Simulation summary

Task: estimate the revPBE result for Ag2PdO2 [Immm].
Answer: volume 14.9 Å³/atom
In experiments on Ag2PdO2 (Immm), the volume is 13.56 Å³/atom (diffraction).

Task: estimate the optB86b-vdW result for Cs3Bi2Br9 [P-3m1].
Answer: volume 38.0 Å³/atom
In experiments on it, the volume is 38.79 Å³/atom (diffraction).

Q: What does RPBE give for Ti2GeC MAX phase [P6_3/mmc]?
A: The volume is 13.7 Å³/atom.

Q: What does PBE0 give for tetragonal zinc fluoride?
A: The volume is 11.7 Å³/atom.
As measured, it has a volume of 11.56 Å³/atom (293 K, diffraction).

Task: estimate the optB88-vdW result for chalcopyrite copper gallium diselenide.
Answer: volume 22.7 Å³/atom
When it is measured, the volume is 21.76 Å³/atom (293 K, diffraction).

Task: estimate the GGA-PBE result for orpiment (arsenic trisulfide) (remark: it relaxed far from the starting structure).
Answer: volume 29.4 Å³/atom
Experimentally, it has a volume of 23.14 Å³/atom (diffraction).

Task: estimate the revPBE+D3 result for EuPO4 [P21/c].
Answer: volume 12.1 Å³/atom
In the lab, it shows a volume of 11.73 Å³/atom (diffraction).

Task: estimate the SCAN result for AgPd(IO3)3 [P-1].
Answer: volume 15.5 Å³/atom
In experiments on it, the volume is 15.61 Å³/atom (173 K, diffraction).

Q: What does MS2 give for tetragonal FeTe [P4/nmm]?
A: The volume is 22.5 Å³/atom.
Experiment gives FeTe (P63/mmc) a volume of 17.67 Å³/atom (diffraction).

Task: estimate the MS2 result for rock-salt manganese sulfide.
Answer: volume 17.1 Å³/atom
Measurements on it find a volume of 17.82 Å³/atom (diffraction).

Task: estimate the HSEsol result for YbPO4 (ytterbium phosphate) [I4_1/amd].
Answer: volume 11.4 Å³/atom
Measurements on it find a volume of 11.52 Å³/atom (diffraction).

Q: What does RPBE give for L12 ScPt3 [Pm-3m]?
A: The volume is 16.4 Å³/atom.
In the lab, it shows a volume of 15.45 Å³/atom (diffraction).